First-principles data

crystal & space group & functional & volume [Å³/atom] & observed \\
\hline
barium chromium sulfide (BaCrS2) & #129 & r2SCAN+rVV10 & 24 & - \\
monoclinic V6C5 & #12 & PBEsol & 9 & V6C5 (P3112): volume 9.79 Å³/atom (diffraction) \\
Zr-Ir-Co compound ZrIr2Co & #12 & HSE06 & 14 & - \\
ScTa6Nb2 & Immm & PET-OMAD-S (machine-learned potential) & 18 & - \\
TaTiNbW4Cr & #8 & PBEsol & 16 & - \\
Yb-Pd-Pt compound YbPd2Pt & #123 & OFR2 & 16 & - \\
zinc-blende cobalt mononitride & - & TM & 9 & - \\
Lu2Sc2Cu4O4Se3S & #107 & SevenNet-0 (machine-learned potential) & 15 & - \\